Simulation summary

Calculations on W2SSe3 (space group P-6m2) (P-6m2-ordered, unlike-pair fraction 20%) with PET-OMAD-S+D3(BJ) (machine-learned potential) yield a volume of 18.2 Å³/atom. In experiments on BaFe2S3 (Cmcm), the volume is 21.70 Å³/atom (diffraction). With PET-OMat-S (machine-learned potential), we obtain for BaFe2S3 (space group Cmcm) a volume of 21.0 Å³/atom.